With OFR2, we obtain for Sc2PBi (space group P6_3/mmc) (under biaxial strain of +1.5% in the (11-20) plane, other dimensions fixed) a density of states within about 0.2 eV of the Fermi energy of 0.497 states/eV per atom, a strain energy Es of 5.679 meV atom⁻¹ and a mean in-plane normal stress in the tension-positive convention of 2.711 GPa.
With r²SCAN+D3(BJ), we obtain for TiVI6 (space group P-31m) (at the lattice parameters of ZrVI6) a softest optical mode frequency at q = 0 (negative if unstable) of -66.23 cm^-1.
Calculations on HfSnS3Se (space group Pm) with rVV10 (remark: without LO-TO splitting) yield a highest phonon wavenumber at q = 0 (without LO–TO splitting) of 308 cm^-1.
With HISS, we obtain for Rh2ZnIn (space group P4/mmm) a volume per atom of 14.7 Å^3/atom.
Calculations on Ca2Br7Cl (space group P1) with r²SCAN yield a harmonic average of the effective mass of holes over crystal directions of 1.520 m0, a maximum zone-centre vibrational frequency of the computational cell of 292.0 cm^-1 and a formation energy referenced to the P-1 phases of CaCl4 and CaBr4 of 25.68 meV atom⁻¹.
With GGA-PBEsol, we obtain for Fr2ZnF5 (space group P4/mmm) (+2% uniaxial strain along [110]) a softest optical mode frequency at q = 0 (negative if unstable) of 39.99 cm^-1.
With HSE, we obtain for Pb2CdSn3Se6 (space group C2/m) a computed band gap Eg of 0.76 eV.
Calculations on In4AlAs5 (space group Imm2) with SevenNet-l3i5 (machine-learned potential) yield a softest optical mode frequency at q = 0 (negative if unstable) of 46.81 cm^-1.
With r²SCAN, we obtain for Sn2GeS5Se (space group P3m1) (remark: doubtful: it includes the strain energy of another functional's geometry) a ΔEf of -0.38 eV per atom.
With PET-OMat-S (machine-learned potential), we obtain for InAlB2As4 (space group Pmm2) a volume per atom of 19.7 Å^3/atom.
With r²SCAN, we obtain for Au2Se (space group P-3m1) a volume per atom of 20.1 Å^3/atom.
With PET-OMat-S (machine-learned potential), we obtain for MoW3 (space group Immm) (biaxially strained by -1% in the (010) plane) a strain energy Es of 5.226 meV atom⁻¹ and a mean in-plane normal stress in the tension-positive convention of -5.238 GPa.
With optPBE-vdW, we obtain for Cs2Be2Br5Cl (space group Cm) a harmonic average of the effective mass of holes over crystal directions of 3.642 m0 and a formation energy referenced to the C2/m phases of CsBeCl3 and CsBeBr3 of -0.362 meV atom⁻¹.
With HSE12s+SOC, we obtain for TiZn2Ga (space group P4/mmm) (at the lattice parameters of VZn2Ga) a computed band gap Eg of 0.00 eV.
With GGA-PBEsol, we obtain for germanium ditelluride (space group P4_12_12) (remark: without LO-TO splitting) a highest phonon wavenumber at q = 0 (without LO–TO splitting) of 228 cm^-1.
Calculations on Ca3LaFe4C4 (space group I4mm) (-1% biaxial strain in the (100) plane) with optB88-vdW yield a computed band gap Eg of 0.00 eV.
Calculations on BWO (space group Aea2) (uniaxially strained by -2.25% along [010]) with GGA-PBEsol yield a softest optical mode frequency at q = 0 (negative if unstable) of -40.26 cm^-1, a mean electronic dielectric constant ε∞ of 6.389 and a direction-averaged n(0) of 2.528.
With GGA-PBEsol, we obtain for chalcopyrite MgSiP2 (space group I-42d) a volume per atom of 20.7 Å^3/atom. When it is measured, the volume is 20.65 Å³/atom (diffraction).
With r²SCAN+D3(BJ), we obtain for KRbTl2O2 (space group Cm) a computed direct band gap of 2.081 eV.
With MS2, we obtain for Ga2AlPAs2 (space group I-4m2) (at 1 GPa) a computed band gap Eg of 1.71 eV.
With rVV10, we obtain for Sn2Ge3Se6 (space group C2) a computed band gap Eg of 0.00 eV.
With LDA, we obtain for CsCdBiBr6 (space group P312) a softest optical mode frequency at q = 0 (negative if unstable) of 15.39 cm^-1, a mean electronic dielectric constant ε∞ of 3.745, a direction-averaged n(0) of 1.935 and an optical anisotropy Δn (ne − no) of -0.200.
With HSE, we obtain for SrZn2In (space group F-43m) (at the lattice parameters of SrMg2In) a density of states within about 0.2 eV of the Fermi energy of 0.458 states/eV per atom.
Calculations on LiCu3 (space group Pm-3m) with LDA (remark: without LO-TO splitting) yield a highest phonon wavenumber at q = 0 (without LO–TO splitting) of 446 cm^-1.